{"formula": "wurtzite aluminum arsenide", "xc": "GFN1-xTB (tight binding)", "elastic constant C44 [GPa]": 22.03, "isotropic Poisson ratio (VRH)": 0.320, "estimated Vickers hardness (empirical correlation) [GPa]": 4.140, "aggregate compressional wave velocity V_P [km s⁻¹]": 5.157, "S-wave velocity of the polycrystalline material [km s⁻¹]": 2.651, "Debye temperature Θ_D from the average sound velocity [K]": 317.0, "measured": "AlAs (F-43m): Knoop hardness 5 GPa, longitudinal speed of sound 5.7 km/s (approximate, derived from GaAs/AlAs superlattice line frequencies with elastic model, along growth axis, Raman folded acoustic phonons); AlAs (cubic, F-43m): Debye temperature 417 K (300 K); AlAs (zincblende, F-43m): Poisson's ratio 0.3"}
{"formula": "ordered GaSb0.5As0.5", "sg": "P3m1, no. 156", "xc": "DFT (PBE)", "average volume per atom [Å^3/atom]": 26.9}
{"formula": "TiHfCN", "sg": "R3m, no. 160", "case": "on the lattice of HfZrCN", "xc": "DFT (PBEsol)", "density of electronic states g(E) within roughly 0.2 eV on either side of the Fermi level [states/eV per atom]": 0.330}
{"formula": "NiFe7", "sg": "C2/m, no. 12", "xc": "DFT (PBEsol)", "total magnetic moment per atom [μ_B/atom]": 2.25}
{"formula": "Sn7Si5", "sg": "P3m1, no. 156", "case": "at 0.5 GPa", "xc": "PBE+D2", "density of electronic states g(E) within roughly 0.4 eV on either side of the Fermi level [states/eV per atom]": 0.194}
{"formula": "AlGa2LuS6", "sg": "R3, no. 146", "xc": "PET-MAD-S 1.6 (machine-learned potential)", "elastic constant C44 [GPa]": 25.96, "isotropic Poisson ratio (VRH)": 0.341, "aggregate compressional wave velocity V_P [km s⁻¹]": 5.293, "S-wave velocity of the polycrystalline material [km s⁻¹]": 2.600, "Debye temperature Θ_D from the average sound velocity [K]": 324.1}
{"formula": "GaCu2ScO4", "sg": "P-3m1, no. 164", "case": "-0.8% uniaxial strain along [0001]", "xc": "hybrid DFT (HSE06)", "theoretical bandgap energy [eV]": 2.56}
{"formula": "LuLiCs2Cl6", "sg": "Fm-3m, no. 225", "xc": "PET-OMAD-S+D3(BJ) (machine-learned potential)", "lowest zone-center optical phonon frequency (negative if imaginary) [cm⁻¹]": -32.41}
{"formula": "C15 Fe2Y", "sg": "Fd-3m, no. 227", "case": "-1.5% biaxial strain in the (111) plane", "xc": "CHGNet 0.3.0 (machine-learned potential)", "strain energy per atom [meV atom⁻¹]": 3.606, "average of the two in-plane principal stresses (tension taken as positive) [GPa]": -2.282}
{"formula": "B2NSb", "sg": "P-6m2", "xc": "DFT-LDA", "lowest zone-center optical phonon frequency (negative if imaginary) [cm⁻¹]": -358.1}
{"formula": "Ge8SSe7", "sg": "Cm", "case": "-0.75% uniaxial strain along [010]", "xc": "GLLB-SC", "theoretical bandgap energy [eV]": 1.40}
{"formula": "SnZrCs4I12", "sg": "R-3m, no. 166", "case": "+0.75% biaxial strain in the (11-20) plane", "xc": "DFT (PBE)", "theoretical bandgap energy [eV]": 0.64}
{"formula": "Ga3N2Sb", "sg": "P3m1, no. 156", "case": "+1.5% biaxial strain in the (0001) plane", "xc": "r²SCAN+rVV10", "lattice strain Δd/d_0 of the (0001) planes [%]": -0.737}
{"formula": "Ti5VC4", "sg": "P-3m1", "xc": "DFT (PBEsol)", "formation energy [eV/atom]": -0.70}
{"formula": "TaSi3C2Ge2", "sg": "P3m1, no. 156", "xc": "DFT (PBE)", "density of electronic states g(E) within roughly 0.4 eV on either side of the Fermi level [states/eV per atom]": 0.374}
{"formula": "As2Sr2CaCu2O8", "sg": "I4/mmm, no. 139", "xc": "DFT-LDA", "average volume per atom [Å^3/atom]": 12.6}
{"formula": "Ti2NbHfO8", "sg": "Cmm2, no. 35", "xc": "optB88-vdW", "maximum atom-resolved spin moment [μB]": 0.299}
{"formula": "GeSiO4", "sg": "Pmn21", "xc": "DFT (PBEsol)", "electron effective mass [m_e]": 0.37}
{"formula": "SrSnTi2O6", "sg": "P4/mmm", "xc": "MACE-MPA-0 (machine-learned potential)", "remark": "without LO-TO splitting", "ω_max(Γ) [cm⁻¹]": 684}
{"formula": "rock-salt indium arsenide", "xc": "PBEsol+D3", "remark": "without LO-TO splitting", "ω_max(Γ) [cm⁻¹]": 130, "measured": "InAs (zinc blende, F-43m): highest zone-centre phonon 217.3 cm⁻¹ (300 K, Raman)"}
{"formula": "TaTi5C6", "sg": "C2/m, no. 12", "xc": "DFT (PBE)", "density of electronic states g(E) within roughly 0.4 eV on either side of the Fermi level [states/eV per atom]": 0.211}
{"formula": "Ba2TiO4 (barium orthotitanate)", "sg": "I4/mmm, no. 139", "case": "on the lattice of Sr2TiO4", "xc": "DFT (PBEsol)", "bulk modulus [GPa]": 212}
{"formula": "HfS2 (hafnium disulfide)", "case": "2D sheet", "xc": "PET-MAD-S 1.6 (machine-learned potential)", "lowest zone-center optical phonon frequency (negative if imaginary) [cm⁻¹]": 163.3}
{"formula": "PbSi3C2Ge2", "sg": "Cmm2", "case": "-3% uniaxial strain along [001], other dimensions held", "xc": "DFT (r2SCAN)", "density of electronic states g(E) within roughly 0.2 eV on either side of the Fermi level [states/eV per atom]": 0.244, "strain energy per atom [meV atom⁻¹]": 7.968, "uniaxial normal stress (compression negative) [GPa]": -5.219}
{"formula": "Fe4SrKAs4", "sg": "C2/m, no. 12", "xc": "AM05", "formation energy [eV/atom]": -0.38}
{"formula": "Ga4CoSm", "sg": "Cmcm, no. 63", "xc": "DFT (PBE)", "average volume per atom [Å^3/atom]": 17.6, "measured": "volume 17.32 Å³/atom (293 K, diffraction)"}
{"formula": "ordered EuGa0.5Al1.5", "sg": "R-3m, no. 166", "case": "-2.25% biaxial strain in the (0001) plane", "xc": "DFT (PBEsol)", "maximum atom-resolved spin moment [μB]": 6.521, "strain energy per atom [meV atom⁻¹]": 10.04, "average of the two in-plane principal stresses (tension taken as positive) [GPa]": -3.489}
{"formula": "Co2Na11K3O9", "sg": "P3, no. 143", "xc": "DFT (r2SCAN)", "total magnetic moment per atom [μ_B/atom]": 0.24}
{"formula": "VSe2 (vanadium diselenide)", "case": "2D sheet", "xc": "MS2", "E_vac − E_F [eV]": 5.16}
{"formula": "2H-NbLiS2", "case": "at 4 GPa", "xc": "DFT (PBE)", "volumetric change [%]": -4.392}
{"formula": "Sn3Lu5", "sg": "P63/mcm, no. 193", "xc": "PET-OMat-S (machine-learned potential)", "average volume per atom [Å^3/atom]": 26.5}
{"formula": "Ni3AgBi", "sg": "P-6m2", "xc": "MACE-MPA-0 (machine-learned potential)", "bulk modulus [GPa]": 94}